Calculated properties

With DFT-PBEsol, we obtain for Zn₃BeTe₄ (space group P4̄3m, cubic) a relative permittivity εr (electronic contribution, averaged over directions) of 8.619, a static refractive index n(0) averaged over directions of 2.936 and a refractive index difference ne − no of 0.000. Calculations on InGaAl2N4 (space group C2/m) (at 4 GPa) with hybrid DFT (HSE06) (remark: without LO-TO splitting) yield a maximum zone-center phonon frequency (no LO-TO splitting) of 732 cm^-1. With GAM, we obtain for PbMgP₂ (space group I4̄2d, tetragonal) (cell parameters taken from MgGeP₂) a computed band gap of 1.17 eV. Calculations on AuScO₂ (space group P6₃/mmc, hexagonal) with AM05 yield an average electron effective mass of 0.59 m0. With DFT-PBEsol, we obtain for cubic GaN (-3% (110) biaxial strain, out-of-plane dimension fixed) a strain energy of 31.79 meV/atom and an average in-plane stress (tensile positive) of -15.65 GPa. Calculations on Zn₄Ag₂Au₄SrBa (space group C2/m, monoclinic) with PET-OMAD-S (machine-learned potential) yield a mean atomic volume of 20.7 Å^3/atom. Measurements on BN (F-43m) at ambient pressure find a volume of 5.91 Å³/atom (diffraction). With GFN1-xTB (tight binding), we obtain for r-BN (space group R3m, rhombohedral) (pressurized to 4 GPa) a mean atomic volume of 8.0 Å^3/atom. Calculations on PtMo₄ (space group R3̄m, rhombohedral) with PET-MAD-S 1.6 (machine-learned potential) yield a formation energy of 0.02 eV atom⁻¹. As measured, CaAl2 (Fd-3m) has a volume of 21.49 Å³/atom (diffraction). Calculations on C15 CaAl2 (space group Fd-3m) with r2SCAN+SOC yield a mean atomic volume of 21.2 Å^3/atom. Measurements on Al3Co (phase not stated) find a formation enthalpy of -0.395 eV/atom (298 K). With hybrid DFT (HSE06), we obtain for Al₃Co (space group P4/mmm, tetragonal) a formation energy of -0.19 eV atom⁻¹. With DFT-PBEsol, we obtain for CuV₃N (space group Pm3̄m, cubic) (remark: without LO-TO splitting) a maximum zone-center phonon frequency (no LO-TO splitting) of 779 cm^-1. Calculations on HgMg₂P₂ (space group P3m1, trigonal) with PET-OMAD-S (machine-learned potential) yield a lowest zone-center optical phonon frequency (negative if imaginary) of 89.47 cm^-1. With DFT (r2SCAN), we obtain for Pt₅Ru (space group Cmmm, orthorhombic) (cell parameters taken from RuIr₅) a nearest-neighbor distance averaged over all atoms of 2.688 angstrom and an average of the 12 shortest interatomic distances from the Pt site of 2.714 angstrom. Calculations on SrYSn4 (space group I-4m2) with hybrid DFT (HSE06) yield a computed band gap of 0.00 eV. As measured, unstrained GeO2 (P42/mnm) has a volume of 9.23 Å³/atom (diffraction). Calculations on α-cristobalite GeO₂ (space group P4₁2₁2, tetragonal) (uniaxial strain ε = +1.5% along [100]) with HISS yield a mean atomic volume of 15.9 Å^3/atom. Calculations on FeSi-type AlPt with optB88-vdW yield a mean atomic volume of 14.9 Å^3/atom.